First-principles data

## PtAl4Si (P4/mmm, #123)
DFT-PBEsol results
formation enthalpy: -0.46 eV/atom

## ordered Zn0.5Cd0.5SiAs2 (I-4, #82)
PET-MAD-S 1.6+D3(BJ) (machine-learned potential) results
volume: 22.3 Å^3/atom

## LaIr5Al2 (I4/mmm), on the lattice of LaPt5Al2
DFT (r2SCAN) results
electronic density of states near the Fermi level (within about 0.2 eV): 0.695 states/eV per atom

## HfTiC (Pmn2_1, #31)
hybrid DFT (HSE06) results
volume: 14.7 Å^3/atom

## ordered Sc0.5Ga0.25Al0.25N (P4/mmm, #123), biaxially strained by +2.4% in the (001) plane, cell otherwise fixed
DFT (r2SCAN) results
ΔE vs. the undeformed cell: 17.71 meV per atom
mean in-plane stress (negative in compression): 10.98 GPa

## L12 titanium trialuminide
DFT-PBEsol results
electronic density of states near the Fermi level (within about 0.2 eV): 0.599 states/eV per atom
average v_F: 5.058 10⁵ m/s
ħω_p (directional average): 5.988 eV
⟨ρλ⟩ (orientational average): 9.101 10⁻¹⁶ Ω m²

## MnPt5 (Cmmm, #65)
MACE-MPA-0 (machine-learned potential) results
volume: 15.3 Å^3/atom

## CSi5 (Cmc2_1, #36)
DFT (LDA) results
formation enthalpy: 0.28 eV/atom

## ordered Hg0.25Zn0.75Se0.75Te0.25 (P3m1, #156)
PET-OMat-S (machine-learned potential) results
shear modulus (VRH average): 19.10 GPa
polycrystalline Young's modulus (Hill): 50.40 GPa
elastic stiffness coefficient c11: 67.67 GPa
elastic stiffness coefficient c12: 33.73 GPa
elastic stiffness coefficient c13: 31.04 GPa
elastic stiffness coefficient c33: 95.48 GPa

## Rb2TeBr4I2 (C2/m, #12)
v2-sregTM results
electron effective mass: 0.47 m_0

## InGaTe2 (P3m1)
DFT (LDA) results
formation enthalpy: -0.26 eV/atom

## Li7TaO6 (R3), +2.4% uniaxial strain along [0001]
DFT-PBEsol results
calculated E_g (direct): 4.687 eV

## ordered In0.5Al0.25Ga0.25Te (I-42m, #121)
DFT (LDA) results
electronic density of states near the Fermi level (within about 0.2 eV): 0.175 states/eV per atom

## Ti3GaB4 (Pmmm)
PET-OMAD-S (machine-learned potential) results
shear modulus (VRH average): 152.6 GPa
polycrystalline Young's modulus (Hill): 359.8 GPa
Poisson's ratio (Voigt–Reuss–Hill average): 0.178
speed of sound (longitudinal, polycrystalline): 8.554 km s⁻¹
transverse elastic wave velocity in the polycrystal: 5.351 km s⁻¹
Debye characteristic temperature from elastic data: 814.8 K

## Ba4Se3Te (I4/mmm)
mBEEF results
remark: doubtful: it includes the strain energy of another functional's geometry
formation enthalpy: -2.25 eV/atom

## Zr2AlC (R-3m, #166)
DFT-PBEsol results
volume: 16.9 Å^3/atom

## Li2RaPbSe4 (I-42m)
HISS results
Debye characteristic temperature from elastic data: 186.7 K

## LaHf2Ni (P4/mmm, #123)
DFT (r2SCAN) results
ρλ along the c-axis: 12.51 10⁻¹⁶ Ω m²

## La2InGe (Amm2)
HSE03+SOC results
calculated energy gap: 0.00 eV

## double perovskite MgLa2GeO6, under an applied pressure of 20 GPa
evGW0@r2SCAN results
calculated energy gap: 7.04 eV

## ordered Mg0.25Cd0.25Hg0.5Te (P-42m, #111)
HISS results
calculated energy gap: 1.37 eV

## h-boron nitride, uniaxial [1-100] strain of +1.5%, laterally clamped
QSGW results
calculated E_g (direct): 7.333 eV
experiment: BN (hexagonal (layered), P63/mmc): smallest direct gap = 6.42 eV (film, 300 K, photocurrent excitation spectroscopy)

## Mo2NiSi2 (P4/mbm, #127)
DFT (LDA) results
volume: 12.9 Å^3/atom

## Au2Ag5 (C2/m, #12)
DFT (r2SCAN) results
volume: 17.3 Å^3/atom